| Crystal | Space group | Method | Result | experiment |
|---|---|---|---|---|
| WRuN | P4/nmm, no. 129 | PET-MAD-S 1.6 (machine-learned potential) | incompressibility 337 GPa | - |
| delafossite CuScO2 | R-3m, no. 166 | LDA | calculated min. direct gap 2.191 eV | optical gap = 3.88 eV (3-layer polytype, powder, UV-vis absorption spectra) |